DFT results

[r2SCAN] SZO (Pnma), Ag_{Sr} defect, 1 of 8 replaced: lattice parameter along the a axis = 5.839 Å, unit-cell parameter b = 8.184 Å, cell parameter along the c axis = 5.776 Å, average of the 8 shortest interatomic distances from the doping site = 2.787 Å, relative change in mean atomic volume = -0.628 %
[r2SCAN] C2GeNb4Sb (P-6m2): lattice parameter along the a axis = 3.321 Å, cell parameter along the c axis = 12.70 Å, ρ = 8.080 g/cm^3, average distance from each atom to its closest neighbor = 2.367 Å, shortest nearest-neighbor distance = 2.213 Å
[r2SCAN] Pt7Rh5 (C2/m), Ir_{Pt} defect (next to 6 Pt and 6 Rh), 1 of 21 replaced: lattice parameter along the a axis = 11.65 Å, unit-cell parameter b = 3.867 Å, cell parameter along the c axis = 8.700 Å, average of the 12 shortest interatomic distances from the doping site = 2.724 Å, relative change in mean atomic volume = -0.217 %
[r2SCAN] Ge2S2Te (Cc): lattice parameter along the a axis = 9.310 Å, unit-cell parameter b = 14.86 Å, cell parameter along the c axis = 6.809 Å
[PBEsol] Ge3InPt4Y2 (C222), Ga_{Ge} defect (8-fold site), 1 of 9 replaced: lattice parameter along the a axis = 5.760 Å, unit-cell parameter b = 5.792 Å, cell parameter along the c axis = 11.15 Å, average of the 8 shortest interatomic distances from the doping site = 2.781 Å, relative change in mean atomic volume = -0.026 %
[r2SCAN] Al3Cu2PtZr3 (P31m): lattice parameter along the a axis = 6.594 Å, cell parameter along the c axis = 4.048 Å
[r2SCAN] Sr2Rh4Sn3Bi (P-4m2): lattice parameter along the a axis = 4.614 Å, cell parameter along the c axis = 10.65 Å
[r2SCAN] Sr2HgP2 (Cmc21), Na substituting for Sr (5-fold site), 12.5% Na: lattice parameter along the a axis = 4.290 Å, unit-cell parameter b = 16.78 Å, cell parameter along the c axis = 7.492 Å, average of the 5 shortest interatomic distances from the doping site = 3.150 Å, relative change in mean atomic volume = -0.191 %
[r2SCAN] SrPd3CuB (P6/mmm), Fe substituting for Pd, 1 in 18: lattice parameter along the a axis = 5.558 Å, cell parameter along the c axis = 7.184 Å, average of the 2 shortest interatomic distances from the doping site = 2.093 Å, relative change in mean atomic volume = -0.493 %
[r2SCAN] KLaO2 (P6_3/mmc), Sr_{K} defect, 1 of 8 replaced: lattice parameter along the a axis = 3.698 Å, cell parameter along the c axis = 12.41 Å, average of the 6 shortest interatomic distances from the doping site = 2.676 Å, relative change in mean atomic volume = -1.559 %
[r2SCAN] BaP3Pt2 (P2_1/c): lattice parameter along the a axis = 8.363 Å, unit-cell parameter b = 5.797 Å, cell parameter along the c axis = 11.70 Å, conventional unit cell angle β = 106.8 degrees [measured: a = 8.352 Å (X-ray diffraction, on the paper's own axes)]
[r2SCAN] cubic AuBiCa, Lu_{Ca} defect, 1 of 8 replaced: lattice parameter along the a axis = 6.899 Å, average of the 4 shortest interatomic distances from the doping site = 2.879 Å, relative change in mean atomic volume = -0.353 %
[r2SCAN] Al9BaFe2 (P6/mmm), Mn_{Fe} defect, 1 of 4 replaced: lattice parameter along the a axis = 8.005 Å, cell parameter along the c axis = 3.951 Å, average of the 9 shortest interatomic distances from the doping site = 2.509 Å, relative change in mean atomic volume = 1.676 %
[r2SCAN] kesterite-type CZTSe, Bi_{Sn} defect, 1 of 4 replaced: lattice parameter along the a axis = 5.724 Å, cell parameter along the c axis = 11.44 Å, average of the 4 shortest interatomic distances from the doping site = 2.759 Å, relative change in mean atomic volume = 1.301 %
[r2SCAN] Ni4Si4Zr3 (Immm): lattice parameter along the a axis = 3.856 Å, unit-cell parameter b = 6.368 Å, cell parameter along the c axis = 12.69 Å
[r2SCAN] B2CoMn2 (Cmmm), Al_{Co} defect, 1 of 6 replaced: lattice parameter along the a axis = 2.935 Å, unit-cell parameter b = 10.66 Å, cell parameter along the c axis = 2.980 Å, average of the 2 shortest interatomic distances from the doping site = 2.240 Å, relative change in mean atomic volume = 1.589 %
[r2SCAN] CsLa2O4Rb (P-6m2), Hf_{La} defect, 1 of 8 replaced: lattice parameter along the a axis = 3.690 Å, cell parameter along the c axis = 13.48 Å, average of the 6 shortest interatomic distances from the doping site = 2.169 Å, relative change in mean atomic volume = -2.836 %
[r2SCAN] 15R-zinc sulphide (R3m), As_{S} defect (site 1 of 5), 1 of 15 replaced: lattice parameter along the a axis = 3.807 Å, cell parameter along the c axis = 47.24 Å, average of the 4 shortest interatomic distances from the doping site = 2.393 Å, relative change in mean atomic volume = 0.927 %
[r2SCAN] PdPtScZr (F-43m): lattice parameter along the a axis = 6.630 Å, ρ = 9.974 g/cm^3, average distance from each atom to its closest neighbor = 2.871 Å, shortest nearest-neighbor distance = 2.871 Å
[r2SCAN] Ba8Pd2Pt3 (C2/m): lattice parameter along the a axis = 14.90 Å, unit-cell parameter b = 9.149 Å, cell parameter along the c axis = 7.749 Å, ρ = 5.962 g/cm^3, average distance from each atom to its closest neighbor = 3.124 Å, conventional unit cell angle β = 90.02 degrees
[HSE06] chalcopyrite AGSe (I-42d): lattice parameter along the a axis = 6.028 Å, cell parameter along the c axis = 11.07 Å [measured: a = 5.98, c = 10.88 Å (chalcopyrite, 298 K)]
[r2SCAN] CuO6PtSr3 (C2/c), Cr_{Pt} defect, 1 of 4 replaced (remark: not the ground state): lattice parameter along the a axis = 9.274 Å, unit-cell parameter b = 9.716 Å, cell parameter along the c axis = 6.692 Å, average of the 6 shortest interatomic distances from the doping site = 1.942 Å, relative change in mean atomic volume = -0.996 %
[r2SCAN] Ni2Ge (P63/mmc), As substituting for Ge, 1 in 12: lattice parameter along the a axis = 3.979 Å, cell parameter along the c axis = 5.052 Å, average of the 11 shortest interatomic distances from the doping site = 2.518 Å, relative change in mean atomic volume = 0.328 %
[r2SCAN] Li4WO5 (P-1), Co substituting for Li (site 2 of 5), 1 in 16: lattice parameter along the a axis = 5.090 Å, unit-cell parameter b = 5.045 Å, cell parameter along the c axis = 7.708 Å, average of the 6 shortest interatomic distances from the doping site = 2.132 Å, relative change in mean atomic volume = -0.138 %
[r2SCAN] AsGe2Pd6 (P31m), Pb_{Ge} defect, 1 of 12 replaced: lattice parameter along the a axis = 6.830 Å, cell parameter along the c axis = 3.418 Å, average of the 9 shortest interatomic distances from the doping site = 2.791 Å, relative change in mean atomic volume = 1.365 %
[r2SCAN] Ag6F8Sr (R-3): lattice parameter along the a axis = 9.517 Å, cell parameter along the c axis = 8.964 Å
[r2SCAN] Hg3SeTe5Zn3 (Pm): lattice parameter along the a axis = 6.271 Å, unit-cell parameter b = 4.430 Å, cell parameter along the c axis = 13.29 Å
[r2SCAN] BMg2N3Zn (P6_3/mmc), As_{N} defect (5-fold site), with 16.7% arsenic: lattice parameter along the a axis = 3.616 Å, cell parameter along the c axis = 17.25 Å, average of the 5 shortest interatomic distances from the doping site = 2.424 Å, relative change in mean atomic volume = 15.37 %
[r2SCAN] Ge2WZr2 (P4/mbm): lattice parameter along the a axis = 6.816 Å, cell parameter along the c axis = 3.824 Å
[r²SCAN+D3(BJ)] HfPt3S8 (C2/m), Al_{Pt} defect (site 2 of 2), 1 of 9 replaced: lattice parameter along the a axis = 11.08 Å, unit-cell parameter b = 7.008 Å, cell parameter along the c axis = 8.184 Å, average of the 6 shortest interatomic distances from the doping site = 2.410 Å, relative change in mean atomic volume = -1.962 %
[r2SCAN] Ba15Bi4LaSe8 (Pm): lattice parameter along the a axis = 10.39 Å, unit-cell parameter b = 10.68 Å, cell parameter along the c axis = 10.58 Å
[HSE06] α-aluminum oxide (R-3c), Cu_{Al} defect, 1 of 16 replaced: lattice parameter along the a axis = 4.766 Å, cell parameter along the c axis = 13.01 Å, average of the 6 shortest interatomic distances from the doping site = 1.966 Å, relative change in mean atomic volume = 0.691 %